| compound | symmetry | case | theory | calculated band gap [eV] | observed |
|---|---|---|---|---|---|
| GeBi2Te4 | R3m | sheet, 1 layer | rev-vdW-DF2 | 0.4 | bulk GeBi2Te4 (alloy, R-3m): band gap 0.18 eV (10 K, photon-energy-dependent ARPES) |
| BiSbSTe2 | No. 8 | - | HSE06@PBE | 0.5 | - |
| RbInBr4 | No. 14 | - | HSE06@PBE | 3.0 | - |
| β-NaFeO2-type lithium indium selenide(010) surface | - | thickness t = 4.3 Å | PBEsol+D3 | 2.2 | bulk LiInSe2 (Pna21): band gap 2.83 eV (300 K, UV-vis-NIR transmission) |
| rock-salt aluminum nitride | - | - | LDA | 4.7 | AlN (adamantine, P63mc): band gap 6.2 eV (300 K) |
| TaZrS4 | No. 10 | - | LDA | 0.0 | - |
| InGaSe2 | No. 160 | freestanding sheet, 3-layer | HSE06 | 1.5 | - |
| Rb2Mg8YLuSb8 | No. 12 | - | rSCAN | 0.6 | - |
| Ni2TlS2 | No. 139 | - | PBEsol | 0.0 | band gap 0 eV (a metal, no gap) |
| In3GaAlP5 | R3m | (11-20) surface, 8.1 Å film | HSE03 | 1.9 | - |
| GeSiO4 | C2221 | - | PBE0@PBE | 7.2 | - |
| antimony(III) telluride | No. 62 | freestanding sheet, 1L nanosheet | HSE06@PBE | 1.2 | bulk Sb2Te3 (phase not stated): band gap 0.3 eV (thermal gap, slowly crystallized samples; zero gap also reported) |
| YGe2TaO8 | I-4m2 | - | HSE06@PBE | 5.4 | - |
| WMo3Te6S2 | No. 6 | - | PW91 | 0.7 | - |
| Lu4IrCuZn2(10-10) surface | No. 166 | thickness t = 6.9 Å | vdW-DF2 | 0.0 | - |
| HfTiSi2Te8 | - | freestanding sheet | PBEsol0 | 1.8 | - |
| CdHgS2(11-20) surface | No. 160 | thickness t = 6.2 Å | PBEsol | 1.3 | - |
| tin dioxide | No. 154 | - | HSE06@PBE | 3.4 | SnO2 (rutile, P42/mnm): band gap 3.8 eV (powder, UV-vis-NIR diffuse reflectance) |
| K2NO8I | No. 119 | - | LDA | 0.0 | - |
| Cs4Sn3PbBr12 | No. 229 | - | HSE06@PBE | 1.2 | - |
| NbWSi4(100) surface | No. 65 | thickness t = 4.6 Å | vdW-DF-cx | 0.0 | - |
| rhombohedral boron nitride | - | - | LDA (VWN) | 3.9 | optical gap 5.95 eV (3-layer polytype, 8 K, micro-photoluminescence) |
| WMoSe4 | No. 51 | freestanding sheet, 4-layer | PBE+D3(BJ) | 0.9 | Mo0.5W0.5Se2 (monolayer, P63/mmc): optical gap 1.57 eV (monolayer, 300 K, photoluminescence) |
| Cs5AgSe3 | No. 189 | - | HSE06+D3(BJ) | 1.7 | - |
| zirconium | - | (10-11)-oriented film, thickness ~10 Å, Hf replacing the outermost Zr atoms | r2SCAN | 0.0 | - |
| Al3As2Sb(100) surface | No. 44 | thickness t = 4.1 Å | HSE06@PBE | 2.5 | - |
| NaLi3V4O12 | No. 5 | - | HSE06 | 4.6 | - |
| Ni4GeSi | - | (010)-oriented film, about 10 Å thick, orientation given in the ordered crystal's axes, with titanium in place of the outermost germanium | LDA | 0.0 | - |
| WMoS3Se | No. 6 | freestanding sheet, 2-layer | HSE06 | 1.6 | - |
| TiCo(110) surface | No. 221 | thickness t = 10.4 Å | PBEsol | 0.0 | bulk TiCo (Pm-3m): band gap 0 eV (a metal, no gap) |
| chalcopyrite zinc tin antimonide(110) surface | - | thickness t = 4.4 Å | HSEsol | 1.0 | bulk ZnSnSb2 (chalcopyrite, I-42d): band gap 0.4 eV (298 K) |
| CaMgTe2(11-20) surface | No. 156 | thickness t = 9.5 Å | HSE06 | 3.3 | - |